compound, space group, case, method, remark, result, experimental value
Ag2Ga, P-62m, +1% biaxial strain in the (0001) plane, GGA-PBE, doubtful, D(E) averaged from about 0.2 eV below to about 0.2 eV above EF 0.299 states/eV per atom, -
TaNbS5, I4mm, -, MACE-MPA-0 (machine-learned potential), -, average volume per atom 35.1 A^3/atom, -
zinc-blende InSb, -, -, GGA-PBE, -, average volume per atom 36.2 A^3/atom, volume = 33.98 Å³/atom (diffraction)
BaSe3, P-421m, -, mBJ, -, theoretical band-gap energy 1.63 eV, "band gap = 1.6 eV (powder, optical absorption edge)"
PtGe, P63/mmc, -, LAK, -, D(E) averaged from about 0.2 eV below to about 0.2 eV above EF 0.385 states/eV per atom; average Fermi velocity 9.104 10⁵ m/s, -
GeSi5, Pmma, -2.4% [010] uniaxial strain, GGA-PBE, -, average volume per atom 20.6 A^3/atom, -
TaTe2, P6_3/mmc, -, PBE+D3(BJ), without LO-TO splitting, highest Γ-point phonon frequency 221 cm^-1, -
NbPt2S2Te4, P3m1, biaxially strained by +2% in the (0001) plane, r²SCAN, -, D(E) averaged from about 0.2 eV below to about 0.2 eV above EF 0.588 states/eV per atom, -
wurtzite LiF, P63mc, +2% biaxial strain in the (11-20) plane, GGA-PBEsol, without LO-TO splitting, highest Γ-point phonon frequency 529 cm^-1, unstrained LiF (Fm-3m): highest zone-centre phonon = 305.2 cm⁻¹
FeBr3, R-3, +1.2% biaxial strain in the (0001) plane, rVV10, -, average volume per atom 27.5 A^3/atom, -
HfS2, Pa-3, -, GW (G0W0 from PBEsol), -, theoretical lowest direct band-gap energy E_dir 1.366 eV, -
Sn2CGe, P-4m2, under 6 GPa, PET-OMAD-S (machine-learned potential), without LO-TO splitting, highest Γ-point phonon frequency 531 cm^-1, -
monoclinic LaTaO4, -, -, r2SCAN+rVV10, -, theoretical lowest direct band-gap energy E_dir 4.022 eV, -
InAl5, C2/m, +4.5% [001] uniaxial strain, GGA-PBEsol, -, average volume per atom 17.8 A^3/atom, -
AlBNAs, Pmm2, -, PBE+D3(BJ), -, average volume per atom 13.2 A^3/atom, -
B2 CdAu, Pm-3m, -, GGA-PBEsol, -, average volume per atom 18.3 A^3/atom, volume = 18.30 Å³/atom (diffraction)
SrAl4, I4/mmm, biaxially strained by -0.8% in the (100) plane, GGA-PBEsol, -, average volume per atom 21.6 A^3/atom, -
LiMnO2, P2/c, +4.5% shear strain between [001] and [010], SevenNet-0 (machine-learned potential), -, strain energy 3.148 meV per atom; stress in shear 2.312 GPa, -
RuCoAl2, P4/mmm, at the lattice parameters of RuRhAl2, GGA-PBEsol, -, magnetic moment 0.00 μ_B/atom, -
Pd3HgCd3Sn, Pm, -, SevenNet-l3i5 (machine-learned potential), without LO-TO splitting, highest Γ-point phonon frequency 162 cm^-1, -
CsCl-type LiAu, Pm-3m, -, RPBE, doubtful, average Fermi velocity 11.22 10⁵ m/s, -
Ru3Pt, Pm-3m, -, PBE+SOC, -, D(E) averaged from about 0.2 eV below to about 0.2 eV above EF 1.066 states/eV per atom; average Fermi velocity 5.340 10⁵ m/s, -
NiMo2, I4/mmm, at the lattice parameters of TiMo2, DFT-LDA, -, D(E) averaged from about 0.2 eV below to about 0.2 eV above EF 1.579 states/eV per atom, -
SnBrI, -, isolated sheet, GGA-PBEsol, doubtful, conduction band minimum below the vacuum level 4.13 eV, -
Ca2AuN, Fm-3m, under 10 GPa, GGA-PBEsol, -, theoretical band-gap energy 0.22 eV, -
Pb5CdSe6, C2/m, -, GGA-PBEsol, -, mean distance d_avg of the 6 nearest atoms from the Se site 3.017 Å, -
CdMnS2, Cm, -, WC, -, largest local magnetic moment (spin contribution) 4.169 μ_B, -
BaSrHf2O6, Amm2, biaxially strained by +2% in the (001) plane, HSE06@PBE, -, theoretical band-gap energy 5.25 eV, -
In4AsN3, P-43m, +2.25% [111] uniaxial strain, r2SCANh, "doubtful: the k-mesh, or the interpolation on it, may be too coarse", theoretical lowest direct band-gap energy E_dir 0.240 eV, -
GaAlNP, Pmm2, -, DFT-LDA, doubtful, D(E) averaged from about 0.2 eV below to about 0.2 eV above EF 0.046 states/eV per atom, -
chalcopyrite CuGaSe2, -, biaxially strained by +0.5% in the (001) plane, MACE-MPA-0+D3(BJ) (machine-learned potential), -, average volume per atom 21.8 A^3/atom, "unstrained CuGaSe2 (I-42d): volume = 21.76 Å³/atom (293 K, diffraction)"
Ag5AsS4, Cmc21, -, GGA-PBEsol, -, average volume per atom 19.6 A^3/atom, -